First-principles data

MoRu2VN4 (P3m1) was studied in MACE-MPA-0 (machine-learned potential) (remark: without LO-TO splitting), where its highest zone-center phonon equals 507 cm-1.

MgNa2H4 (I4/mmm) was studied in HSE06 (remark: without LO-TO splitting), where its highest zone-center phonon equals 1501 cm-1.

CoMgCl3I (P1) was studied in PET-OMat-S (machine-learned potential) (remark: without LO-TO splitting), where its highest zone-center phonon equals 331 cm-1.

K2CdGe (Cmcm) was studied in SevenNet-0 (machine-learned potential) (remark: without LO-TO splitting), where its highest zone-center phonon equals 192 cm-1.

InCaF6 (Fm-3m) was studied in PBEsol (remark: without LO-TO splitting), where its highest zone-center phonon equals 528 cm-1.

Tl2NiCl5 (I4mm) was studied in MACE-MPA-0 (machine-learned potential) (remark: without LO-TO splitting), where its highest zone-center phonon equals 314 cm-1.

BiBa2Cl (R-3m) was studied in PBEsol (remark: without LO-TO splitting), where its highest zone-center phonon equals 108 cm-1.

Ga2K2As3 (P21/c) was studied in PBEsol (remark: without LO-TO splitting), where its highest zone-center phonon equals 251 cm-1.

MoZr2HfN4 (C2) was studied in MACE-MPA-0 (machine-learned potential) (remark: without LO-TO splitting), where its highest zone-center phonon equals 493 cm-1.

AlAgRu3Mo3 (Pmm2) was studied in MACE-MPA-0 (machine-learned potential) (remark: without LO-TO splitting), where its highest zone-center phonon equals 299 cm-1.

Within GFN1-xTB (tight binding), In2PAs (P-4m2) (remark: without LO-TO splitting) is found to have a highest zone-center phonon of 326 cm-1.

Within MACE-MPA-0 (machine-learned potential), Mn3Ta5 (P4/mmm) (remark: without LO-TO splitting) is found to have a highest zone-center phonon of 250 cm-1.

Within PBEsol, MoHf2Ge2 (P4/mbm) (remark: without LO-TO splitting) is found to have a highest zone-center phonon of 285 cm-1.

Within PET-OMat-S (machine-learned potential), AlHg2AgSe4 (I-42m) (remark: without LO-TO splitting) is found to have a highest zone-center phonon of 323 cm-1.

Within MACE-MPA-0 (machine-learned potential), TaW5Mo (Fmm2) (remark: without LO-TO splitting) is found to have a highest zone-center phonon of 220 cm-1.

GaSeS (P-1) was studied in rVV10 (remark: without LO-TO splitting), where its highest zone-center phonon equals 381 cm-1.

Within HSE06+D3(BJ), C16H6F4N2O2 (P21/c) (at 4 GPa) (remark: doubtful: the cell isn't fully relaxed; without LO-TO splitting) is found to have a highest zone-center phonon of 3478 cm-1.

NbAg3S3Te (R3m) was studied in PET-MAD-S 1.6 (machine-learned potential) (remark: without LO-TO splitting), where its highest zone-center phonon equals 388 cm-1.

Ni3PdFePt3 (P4mm) was studied in MACE-MPA-0 (machine-learned potential) (remark: without LO-TO splitting), where its highest zone-center phonon equals 241 cm-1.

Within PET-OMat-S (machine-learned potential), Mn2Pd8Ga (C2/m) (remark: not the ground state; without LO-TO splitting) is found to have a highest zone-center phonon of 216 cm-1.

Within r2SCAN, Mg4CsPAs2 (P4/mmm) (remark: without LO-TO splitting) is found to have a highest zone-center phonon of 326 cm-1.

Within PET-MAD-S 1.6+D3(BJ) (machine-learned potential), SnMg2S4 (I-42m) (remark: without LO-TO splitting) is found to have a highest zone-center phonon of 357 cm-1. Experiment gives SnMg2S4 (Pnma) a highest zone-centre phonon of 400 cm⁻¹ (Raman).

Zn4SSe2Te (Pmm2) was studied in Stillinger-Weber (force field) (remark: without LO-TO splitting), where its highest zone-center phonon equals 429 cm-1.

TlAl7Ir2Ba2 (P2/m) was studied in MACE-MPA-0 (machine-learned potential) (remark: without LO-TO splitting), where its highest zone-center phonon equals 414 cm-1.